Simulation summary

Formula & Symmetry & System & Theory & Remark & Result & experiment \\
\hline
hexagonal Y$_8$Te & P$\bar{6}$2m & substitutional Bi on the Y site (12-fold site), 1/24 substitution & r2SCAN & - & density of states within about 0.4 eV of the Fermi energy 1.085 states/eV per atom & - \\
MoSi2-type Cr$_2$Al & - & substitutional Zr on the Al site, 1/9 substitution & r2SCAN & - & density of states within about 0.4 eV of the Fermi energy 0.721 states/eV per atom & - \\
Sr2Cu4GeP3 & P-4m2 & neutral Ge interstitial, 40-atom cell & HSE06 & - & density of states within about 0.4 eV of the Fermi energy 0.226 states/eV per atom & - \\
SrY2Al9 & R-3m & Ba substituting for Sr, 1 in 4 & MS0 & - & density of states within about 0.4 eV of the Fermi energy 0.405 states/eV per atom & - \\
tetragonal Ba$_2$Pd$_3$AgSb$_4$ & P$\bar{4}$m2 & - & r2SCAN & - & density of states within about 0.4 eV of the Fermi energy 0.435 states/eV per atom & - \\
cubic Ti$_2$MoPd & Fm$\bar{3}$m & neutral Mo antisite on the Pd site, 32-atom supercell & r2SCAN & - & density of states within about 0.4 eV of the Fermi energy 0.686 states/eV per atom & - \\
orthorhombic ordered ZrTa$_{0.25}$Nb$_{0.75}$N$_2$ & Amm2 & neutral O interstitial, 32-atom supercell & HSE06 & - & density of states within about 0.4 eV of the Fermi energy 0.271 states/eV per atom & - \\
cubic ordered Hf$_{0.5}$Ti$_{0.5}$Al$_2$ & F$\bar{4}$3m & neutral Ti antisite on the Hf site, 48-atom supercell & PBEsol & - & density of states within about 0.4 eV of the Fermi energy 0.450 states/eV per atom & - \\
CdI2-type HfTe$_2$ & - & substitutional Ir on the Hf site, 1/9 substitution & r²SCAN+rVV10 & - & density of states within about 0.4 eV of the Fermi energy 0.214 states/eV per atom & - \\
tetragonal Zr$_2$InSn & P4/mmm & substitutional Pb on the In site, 1/8 substitution & HSE06 & - & density of states within about 0.4 eV of the Fermi energy 0.419 states/eV per atom & - \\
Zr2ZnPd8Ag & I4mm & far pair & PBEsol & - & density of states within about 0.4 eV of the Fermi energy 0.223 states/eV per atom & - \\
tetragonal La$_2$CoAl$_8$ & P4/mmm & neutral Al antisite on the La site, 33-atom supercell & HSE06 & - & density of states within about 0.4 eV of the Fermi energy 0.316 states/eV per atom & - \\
hexagonal Sc$_2$S & P6$_3$mc & - & HSE06 & - & density of states within about 0.4 eV of the Fermi energy 0.730 states/eV per atom & - \\
Co3B & Pnma & - & r²SCAN+rVV10 & - & density of states within about 0.4 eV of the Fermi energy 0.817 states/eV per atom; spin polarization ratio near the Fermi energy -64.24 %; highest spin moment of any atom 1.549 μB & ordered moment = 1.116 μB (for Co, saturation magnetization) \\
monoclinic RuRh$_2$Co$_2$Al$_5$ & Cm & substitutional Cd on the Al site (next to 6 Al, 3 Co, 4 Rh and 1 Ru), 1/15 substitution & PBEsol & doubtful: it relaxed to a cell whose proportions differ from the given one's by over 8% & density of states within about 0.4 eV of the Fermi energy 0.308 states/eV per atom & - \\
Ga3Al3NAs5 & Pm & neutral N-on-Ga antisite (site 1 of 3), 24-atom cell & r²SCAN-L & - & density of states within about 0.4 eV of the Fermi energy 0.084 states/eV per atom & - \\
orthorhombic Ti$_2$WPd$_3$Ge$_3$ & Amm2 & neutral Ge monovacancy (next to 6 Pd, 2 Ti and 1 W), 36-atom supercell & HSE06 & - & density of states within about 0.4 eV of the Fermi energy 0.458 states/eV per atom & - \\
tetragonal Ir$_4$InSe$_8$ & I$\bar{4}$m2 & substitutional Ru on the Ir site, 1/8 substitution & r2SCAN & - & density of states within about 0.4 eV of the Fermi energy 0.401 states/eV per atom & - \\
tetragonal PtNi$_3$CuAl$_3$ & P4mm & substitutional Fe on the Pt site, 1/4 substitution & r²SCAN+rVV10 & - & density of states within about 0.4 eV of the Fermi energy 0.450 states/eV per atom; spin polarization ratio near the Fermi energy -10.02 %; total magnetization of the cell 2.561 μB; highest spin moment of any atom 2.817 μB & - \\
trigonal Fe$_2$Si & P$\bar{3}$m1 & - & BEEF-vdW & - & density of states within about 0.4 eV of the Fermi energy 0.670 states/eV per atom; spin polarization ratio near the Fermi energy 25.15 %; highest spin moment of any atom 2.590 μB & - \\
tetragonal HfTa$_3$C$_4$ & I4/mmm & substitutional vanadium on the Ta site (site 1 of 2), 1/12 substitution & r2SCAN & - & density of states within about 0.4 eV of the Fermi energy 0.291 states/eV per atom & - \\
MoNi7 & Fm-3m & neutral Ni-on-Mo antisite, 32-atom cell & optPBE-vdW & - & density of states within about 0.4 eV of the Fermi energy 1.558 states/eV per atom; spin polarization ratio near the Fermi energy -25.13 %; total magnetization of the cell 7.889 μB; highest spin moment of any atom 0.590 μB & - \\
tetragonal CrRh$_2$Sb & I4/mmm & substitutional Cu on the Cr site, 1/8 substitution & r2SCAN & - & density of states within about 0.4 eV of the Fermi energy 0.475 states/eV per atom; spin polarization ratio near the Fermi energy 9.41 %; total magnetization of the cell 4.345 μB; highest spin moment of any atom 3.483 μB & - \\
1T-PtSe$_2$ & P$\bar{3}$m1 & neutral Se antisite on the Pt site, 27-atom supercell & rev-vdW-DF2 & doubtful & density of states within about 0.4 eV of the Fermi energy 0.344 states/eV per atom & - \\
chalcocyanite (CuSO$_4$) & - & - & PBEsol & not the ground state; doubtful: the moment doesn't fit the electron count, so bands are partly filled on this k-mesh & density of states within about 0.4 eV of the Fermi energy 0.268 states/eV per atom; spin polarization ratio near the Fermi energy -43.14 %; highest spin moment of any atom 0.650 μB & ordered moment = 0.8 μB (CuSO4 type, for Cu, neutron diffraction) \\
tetragonal MnGa$_5$ & I4/mcm & substitutional Ge on the Ga site (9-fold site), 1/20 substitution & r²SCAN+rVV10 & - & density of states within about 0.4 eV of the Fermi energy 0.426 states/eV per atom; spin polarization ratio near the Fermi energy -48.12 %; highest spin moment of any atom 2.801 μB & - \\
NbCoAs & Pnma & neutral Nb vacancy, 24-atom cell & PBEsol & - & density of states within about 0.4 eV of the Fermi energy 0.671 states/eV per atom & - \\
tetragonal In$_5$Se$_8$ & I$\bar{4}$m2 & substitutional Sc on the In site (6-fold site), 1/10 substitution & r2SCAN & doubtful: the average over energy may be far from the value at the Fermi level itself, and can even change the other way & density of states within about 0.4 eV of the Fermi energy 0.667 states/eV per atom & - \\
La3TiAlS7 & P63 & Br substituting for S (site 3 of 3), 1 in 14 & PBEsol & - & density of states within about 0.4 eV of the Fermi energy 0.289 states/eV per atom; total magnetization of the cell 4.418 μB; highest spin moment of any atom 1.151 μB & - \\
BaGe3 & I4/mmm & Sr substituting for Ba (12-fold site), 1 in 8 & r2SCAN & - & density of states within about 0.4 eV of the Fermi energy 0.383 states/eV per atom & - \\
CaZnIn & Pnma & Cd substituting for In, 1 in 8 & PBEsol & - & density of states within about 0.4 eV of the Fermi energy 0.431 states/eV per atom & - \\
monoclinic Y$_8$SbB$_{18}$ & C2/m & close dopant pair & HSE06 & - & density of states within about 0.4 eV of the Fermi energy 0.204 states/eV per atom & - \\